{"compound": "VMo3Ru4", "space_group": "P-6m2", "method": "MACE-MPA-0 (machine-learned potential)", "remark": "without LO-TO splitting", "highest Γ-point phonon frequency [cm-1]": 176}
{"compound": "LaLuSe3", "space_group": "Pnma", "method": "PBEsol", "remark": "without LO-TO splitting", "highest Γ-point phonon frequency [cm-1]": 206}
{"compound": "tetragonal TiVW₆", "space_group": "P4/mmm", "method": "PET-MAD-S 1.6 (machine-learned potential)", "remark": "without LO-TO splitting", "highest Γ-point phonon frequency [cm-1]": 275}
{"compound": "tetragonal Ti₃Au", "space_group": "P4/mmm", "method": "EAM (force field)", "remark": "doubtful: it relaxed to a cell whose proportions differ from the given one's by over 8%; without LO-TO splitting", "highest Γ-point phonon frequency [cm-1]": 257}
{"compound": "trigonal In₆P₂As₃Sb", "space_group": "P3m1", "method": "PBEsol", "remark": "without LO-TO splitting", "highest Γ-point phonon frequency [cm-1]": 310}
{"compound": "tetragonal B₂AsN", "space_group": "P4̄m2", "method": "r2SCAN", "remark": "without LO-TO splitting", "highest Γ-point phonon frequency [cm-1]": 862}
{"compound": "orthorhombic Ru₅Ga", "space_group": "Cmmm", "method": "HSE06", "remark": "without LO-TO splitting", "highest Γ-point phonon frequency [cm-1]": 259}
{"compound": "hexagonal OsB (osmium monoboride)", "space_group": "P6̄m2", "method": "PBEsol", "remark": "without LO-TO splitting", "highest Γ-point phonon frequency [cm-1]": 589}
{"compound": "orthorhombic Co₃Al₂Ge₂", "space_group": "Immm", "system": "(100) in-plane biaxial strain of -0.5%", "method": "CHGNet 0.3.0 (machine-learned potential)", "remark": "without LO-TO splitting", "highest Γ-point phonon frequency [cm-1]": 281}
{"compound": "orthorhombic Sc₂ZrN₃", "space_group": "Immm", "method": "PET-OMAD-S (machine-learned potential)", "remark": "without LO-TO splitting", "highest Γ-point phonon frequency [cm-1]": 568}
{"compound": "tetragonal TiRh₄Al₃", "space_group": "P4/mmm", "method": "PET-OMat-S (machine-learned potential)", "remark": "without LO-TO splitting", "highest Γ-point phonon frequency [cm-1]": 369}
{"compound": "1T-tantalum disulfide", "space_group": "P3̄m1", "system": "+3.6% strain along [112̄0], no Poisson relaxation", "method": "HSE06+D3(BJ)", "remark": "without LO-TO splitting", "highest Γ-point phonon frequency [cm-1]": 392, "measured": "unstrained TaS2 (2H, P63/mmc): highest zone-centre phonon 400 cm⁻¹ (Raman spectroscopy)"}
{"compound": "cubic MgLa₂Zn", "space_group": "Fm3̄m", "method": "HSE06", "remark": "without LO-TO splitting", "highest Γ-point phonon frequency [cm-1]": 201}
{"compound": "tetragonal SrAl₂S₄ (strontium thioaluminate)", "space_group": "I422", "system": "(110) in-plane biaxial strain of +0.8%", "method": "PBEsol", "remark": "without LO-TO splitting", "highest Γ-point phonon frequency [cm-1]": 500}
{"compound": "BeMg3O4", "space_group": "I-42m", "method": "r2SCAN", "remark": "without LO-TO splitting", "highest Γ-point phonon frequency [cm-1]": 649}
{"compound": "cubic double perovskite strontium aluminum niobate", "system": "(110) in-plane biaxial strain of +0.5%", "method": "PBEsol", "remark": "without LO-TO splitting", "highest Γ-point phonon frequency [cm-1]": 831}
{"compound": "tetragonal SrC₂ (strontium carbide)", "space_group": "P4₂/mnm", "method": "rVV10", "remark": "without LO-TO splitting", "highest Γ-point phonon frequency [cm-1]": 1887, "measured": "SrC2 (I4/mmm): highest zone-centre phonon 1850 cm⁻¹ (powder)"}
{"compound": "Mg2ZnHg3Se3Te3", "space_group": "Cm", "method": "HSE06", "remark": "without LO-TO splitting", "highest Γ-point phonon frequency [cm-1]": 236}
{"compound": "monoclinic wolframite-type copper tungstate", "system": "(010) in-plane biaxial strain of +2%", "method": "PET-OMat-S (machine-learned potential)", "remark": "not the ground state; without LO-TO splitting", "highest Γ-point phonon frequency [cm-1]": 855, "measured": "unstrained CuWO4 (P-1): highest zone-centre phonon 905.9 cm⁻¹ (single crystal, Raman scattering)"}
{"compound": "tetragonal K₂SeI₄", "space_group": "I4/mmm", "method": "PBEsol", "remark": "without LO-TO splitting", "highest Γ-point phonon frequency [cm-1]": 156}
{"compound": "tetragonal Ti₂ZrNi₄Sb₄", "space_group": "I4̄2m", "system": "applied [100]–[001] shear of +3%", "method": "HSE06", "remark": "without LO-TO splitting", "highest Γ-point phonon frequency [cm-1]": 277}
{"compound": "GaIn3As4", "space_group": "Pmn21", "method": "PET-OMAD-S (machine-learned potential)", "remark": "without LO-TO splitting", "highest Γ-point phonon frequency [cm-1]": 239}
{"compound": "monoclinic Zr₂TaNbO₈F₂", "space_group": "P2", "system": "(001) in-plane biaxial strain of +2.25%", "method": "HSE06", "remark": "without LO-TO splitting", "highest Γ-point phonon frequency [cm-1]": 922}
{"compound": "tetragonal RuRhAl₂", "space_group": "P4/mmm", "method": "r2SCAN", "remark": "without LO-TO splitting", "highest Γ-point phonon frequency [cm-1]": 355}